Computed values

According to r2SCAN+D3(BJ), Cd$_{2}$O$_{4}$SnZn (space group No. 6) (under biaxial strain of +1.2% in the (001) plane) has a cell length a of 5.881 Å, a length of lattice vector b of 3.461 Å, a cell parameter along the c axis of 5.810 Å, a volumetric mass density of 6.648 g cm⁻³, an average nearest-neighbour interatomic distance of 2.054 Å and a shortest bond length from Zn to its first coordination sphere of 1.928 Å. At the DFT-PBE level, AlN$_{6}$Sc$_{5}$ (space group No. 12) (under biaxial strain of -0.8% in the (001) plane) shows a cell length a of 16.18 Å, a length of lattice vector b of 3.119 Å, a cell parameter along the c axis of 5.479 Å, a volumetric mass density of 4.263 g cm⁻³, an average nearest-neighbour interatomic distance of 2.186 Å and a shortest bond length from Sc to its first coordination sphere of 2.194 Å. In experiments on unstrained MnNi3 (Pm-3m), the ordered moment is 3.18 μB (for Mn, ordered alloy, average Mn moment). According to DFT (LDA), MnNi3 (space group Pm-3m) (-0.8% biaxial strain in the (110) plane) has a density of states at the Fermi level of 1.510 states/eV per atom, a mean Fermi velocity ⟨v$_{F}$⟩ of 1.922 10⁵ m/s, a DOS spin polarization near E$_{F}$ of 24.59 %, a highest spin magnetic moment among all atomic sites of 2.681 μB, an E$_{strain}$ of 1.851 meV/atom and a mean in-plane stress (negative in compression) of -3.653 GPa. As measured, AlP (F-43m) has a Knoop hardness of 500 kgf/mm² (zincblende) and a Debye temperature of 687 K (300 K). According to DFT-PBEsol, zinc-blende AlP has a VRH Poisson's ratio of 0.276, a Vickers hardness predicted by an empirical model of 6.911 GPa, a polycrystalline longitudinal elastic wave velocity v$_{l}$ of 7.933 km/s, a polycrystalline transverse sound velocity of 4.412 km/s and a Debye temperature from elastic wave velocities of 534.8 K. In experiments on Cl2Mg (R-3m), the band gap is 9.2 eV. At the HSE06@PBE level, Cl$_{2}$Mg (space group No. 225) shows a computed bandgap of 4.74 eV. According to CHGNet 0.3.0 (machine-learned potential), CaBi2O4 (space group Cmcm) has a volume of 15.9 Å^3/atom. At the revPBE level, rutile O$_{2}$W (space group No. 136) shows a DOS within ~0.2 eV of E$_{F}$ of 0.254 states/eV per atom. According to DFT-PBEsol, InNbO$_{2}$S$_{2}$ (space group No. 4) (under biaxial strain of -0.8% in the (001) plane) has a cell length a of 5.702 Å, a length of lattice vector b of 5.639 Å, a cell parameter along the c axis of 5.828 Å, a volumetric mass density of 5.406 g cm⁻³, an average nearest-neighbour interatomic distance of 2.163 Å and a shortest bond length from S to its first coordination sphere of 2.555 Å. According to DFT-PBE, Hf$_{2}$Se$_{6}$Zr (space group No. 164) has a volumetric mass density of 7.202 g cm⁻³, an average nearest-neighbour interatomic distance of 2.831 Å, a cell length a of 4.649 Å, a cell parameter along the c axis of 11.36 Å and a mean distance between the selenium site and the 4 closest atoms of 2.844 Å. According to PBE+U, Co$_{2}$Cs$_{2}$O$_{5}$Rb$_{4}$ (space group No. 136) has a cell length a of 7.071 Å and a cell parameter along the c axis of 12.34 Å. At the PBE+D3(BJ) level, AsCd$_{2}$Cl (space group No. 156) shows an E$_{f}$ of -0.34 eV/atom. At the DFT-PBEsol level, In$_{3}$NiPd (space group No. 156) (+1.5% uniaxial deformation along [11$\bar{2}$0]) shows a volume of 18.6 Å^3/atom. According to MACE-MPA-0 (machine-learned potential), O$_{6}$Pb$_{2}$SbV (space group No. 38) has a volume of 13.6 Å^3/atom. According to DFT-r2SCAN, AlLuO$_{3}$ (space group No. 155) has a m$_{e}$* of 0.44 mₑ. According to WC, Sr2HfNbO6 (space group P4/mmm, No. 123) (3 GPa) has a computed bandgap of 0.00 eV. At the DFT-PBE level, AlN$_{5}$Sc$_{4}$ (space group No. 166) (under biaxial strain of +1% in the (0001) plane) shows a cell length a of 3.174 Å, a cell parameter along the c axis of 38.17 Å, a volumetric mass density of 4.143 g cm⁻³, an average nearest-neighbour interatomic distance of 2.221 Å, a shortest bond length from Sc to its first coordination sphere of 2.249 Å and a longest Sc bond length in the first coordination shell of 2.253 Å. According to PBE+D3, GaLi$_{3}$ (space group No. 225) (in the unit cell of Li$_{3}$Ag) has a lowest zone-centre optic mode frequency (negative when imaginary) of 203.8 cm⁻¹. According to vdW-DF2, Fe3Co4PtPd4 (space group Pmm2) (-0.75% biaxial strain in the (010) plane) has a magnetic moment per atom of 1.43 Bohr magnetons per atom. According to GFN1-xTB (tight binding), Si$_{3}$Sn (space group No. 156) has a volume of 24.2 Å^3/atom. At the DFT (LDA) level, Al3B3N4As2 (space group P3m1) (remark: doubtful: it includes the strain energy of another functional's geometry) shows an E$_{f}$ of -0.19 eV/atom. At the DFT-PBEsol level, GeO$_{8}$Sn$_{3}$ (space group No. 8) shows a computed E$_{g}$ (direct) of 1.680 eV. At the DFT-r2SCAN level, Ge2ZrSiO6 (space group Amm2) shows an E$_{f}$ of -2.32 eV/atom. When BaTiO3 (R3m) is measured, the volume is 12.83 Å³/atom (diffraction). According to PET-OMat-S (machine-learned potential), rhombohedral BaTiO3 (space group R3m) has a volume of 13.6 Å^3/atom. At the HSE06@PBE level, Li$_{2}$O$_{6}$SbTa (space group No. 146) shows a computed E$_{g}$ (direct) of 5.369 eV. According to DFT-PBE, H$_{5}$Ti$_{4}$ (space group No. 111) has a volume of 9.1 Å^3/atom. According to DFT-PBEsol, NbO$_{4}$V (space group No. 113) has a DOS within ~0.4 eV of E$_{F}$ of 0.381 states/eV per atom, a DOS spin polarization near E$_{F}$ of 74.71 % and a highest spin magnetic moment among all atomic sites of 1.613 μB. At the MACE-MPA-0 (machine-learned potential) level, SiSn (space group No. 186) shows a volume of 27.3 Å^3/atom. At the PET-OMat-S (machine-learned potential) level, HfO$_{4}$V (space group No. 26) shows a bulk modulus K of 77 GPa. According to DFT (LDA), C$_{2}$HfW$_{3}$ (space group No. 194) ((0001) biaxial strain, ε$_{∥}$ = +2%, ε$_{⊥}$ = 0) has a DOS within ~0.4 eV of E$_{F}$ of 0.781 states/eV per atom. According to rev-vdW-DF2, Se$_{5}$Sn$_{4}$Te$_{3}$ (space group No. 6) has an E$_{f}$ of -0.20 eV/atom. Experiment gives unstrained TeZn (F-43m) a band gap of 2.2 eV (approximate). According to HSE06@PBE, TeZn (space group No. 186) (under biaxial strain of -1% in the (0001) plane) has a computed E$_{g}$ (direct) of 2.246 eV. At the DFT (LDA) level, Ge$_{2}$SbScTe$_{5}$ (space group No. 156) (-1% uniaxial deformation along [1$\bar{1}$00]) shows a computed bandgap of 0.40 eV.